antifluorite Mg₂Ge(110) surface (13.5 Å thick film) was studied in rSCAN (remark: doubtful: it includes the strain energy of another functional's geometry), where its surface energy per unit area equals 0.85 J m-2. Experimentally, Tl3AsSe3 (R3m) has a volume of 28.50 Å³/atom (diffraction). Within PET-OMAD-S (machine-learned potential), Tl₃AsSe₃ (R3m, #160) is found to have an atomic volume of 27.8 A^3/atom.